DFT results

Zn₃CdSSeTe₂ (Cm, no. 8) by DFT-r2SCAN => theoretical electronic band gap 1.23 eV
perovskite MgGeO₃ by DFT-r2SCAN => theoretical E_g^dir 3.941 eV [observed: MgGeO3 (Pbca): optical gap = 5.68 eV (polycrystal, 295 K, diffuse reflectance)]
Hf₂CSb (R-3m, no. 166), on the lattice of Ti2CSb by DFT-PBEsol => DOS within ~0.2 eV of E_F 0.504 states/eV per atom, average Fermi velocity 5.443 10⁵ m/s, orientationally averaged unscreened plasma frequency 5.690 eV, Drude ħω_p (ab-plane component) 6.290 eV, ħω_p,c 4.241 eV, orientation-averaged ρλ product 9.985 10⁻¹⁶ Ω m²
RuPt₂AgAl₂ (P-4m2, no. 115) by r²SCAN+SOC => average volume per atom 17.5 Å^3/atom
Cu₂InMnSe₄ (I-42m, no. 121) by OFR2 => magnetization M 0.50 μ_B/atom
PtPdZn (I4mm, no. 107) by DFT (LDA) => average volume per atom 13.7 Å^3/atom
Ti₂AuH₂ (I4/mmm, no. 139) by OFR2 => ΔE_f -0.47 eV per atom
Y₆InAgZn₄ (I4/mmm, no. 139) by r²SCAN-L => DOS within ~0.4 eV of E_F 0.804 states/eV per atom
NbAu (Cmme, no. 67) by LAK => DOS within ~0.2 eV of E_F 0.628 states/eV per atom, average Fermi velocity 5.218 10⁵ m/s
Nb4RuAlN2 (P-6m2) by DFT-PBEsol => average volume per atom 13.7 Å^3/atom
SrMgCu2Zn2 (P-3m1) by DFT-PBEsol => lowest optical phonon frequency at Γ (imaginary shown as negative) 83.28 cm-1
ScCo3B2 (P6/mmm) by DFT-r2SCAN => unit-cell edge length a 4.881 Å, lattice constant c 2.915 Å, crystallographic density D_x 6.721 g/cm3, mean NN distance 2.159 Å [observed: a = 4.889 Å (298 K)]
HfAgGe (P-6m2, no. 187) by SevenNet-0 (machine-learned potential) (remark: doubtful: it relaxed to a cell whose proportions differ from the given one's by over 8%) => average volume per atom 18.1 Å^3/atom
Hf₃ZrC₂N₂ (Pmm2, no. 25) by DFT-HSE06 => DOS within ~0.2 eV of E_F 0.157 states/eV per atom
Mn₃WB₈ (Fmmm, no. 69) by HISS => DOS within ~0.4 eV of E_F 0.140 states/eV per atom, DOS spin polarization near E_F 22.46 %, largest local spin magnetic moment μ_spin 4.098 μ_B
SnSi3 (Cm), +3% biaxial strain in the (001) plane, other dimensions held by SevenNet-0 (machine-learned potential) => E_strained − E_unstrained 19.02 meV atom⁻¹, mean in-plane stress (negative in compression) 4.026 GPa
AsN (Cm, no. 8) by r²SCANh => theoretical electronic band gap 2.38 eV
Ga₄AlBN₆ (R3, no. 146), at 8 GPa by DFT-r2SCAN => theoretical electronic band gap 3.44 eV
Y₃IrNi₂Al₃ (P-62m, no. 189) by DFT-PBEsol => ΔE_f -0.68 eV per atom
CdZn₃Se₃Te (Pmm2, no. 25) by HISS+SOC => bulk modulus B 60 GPa
PTe (I4/mmm, no. 139) by DFT (LDA) => DOS within ~0.2 eV of E_F 0.368 states/eV per atom, average Fermi velocity 10.76 10⁵ m/s
CoNi5 (P-6m2) by DFT-HSE06 => average volume per atom 11.3 Å^3/atom
HfZrCrN3 (C2) by DFT-PBEsol => average volume per atom 10.7 Å^3/atom
BaGaTaO₅ (C2/c, no. 15) by DFT-PBEsol => ΔE_f -2.73 eV per atom
θ-Al2O3 (C2/m), +2% biaxial strain in the (001) plane by DFT-HSE06 => theoretical E_g^dir 6.477 eV [observed: unstrained Al2O3 (hR10, R-3c): band gap = 8.7 eV (ceramic, >99% purity)]
A15 Ti3Hg (Pm-3n) by DFT-PBEsol => ΔE_f -0.21 eV per atom
Hf₂PdPt₃Au₂ (C222, no. 21) by r²SCAN+SOC => DOS within ~0.4 eV of E_F 0.282 states/eV per atom
ZrTiGe₂O₈ (Immm, no. 71) by PET-OMAD-S (machine-learned potential) => average volume per atom 10.5 Å^3/atom
ScPt₂Zn₃ (Cmmm, no. 65) by DFT-HSE06 => theoretical electronic band gap 0.00 eV
CsCl (P63/mmc) by DFT-HSE06 => theoretical electronic band gap 6.09 eV [observed: CsCl (Pm-3m): band gap = 8.3 eV]
SrPd₅ (P6/mmm, no. 191) by r²SCAN+rVV10+SOC => DOS within ~0.2 eV of E_F 0.865 states/eV per atom
Mo4GaGeC2 (P-6m2) by PET-OMat-S (machine-learned potential) (remark: without LO-TO splitting) => highest-frequency Γ mode without LO–TO splitting 571 cm-1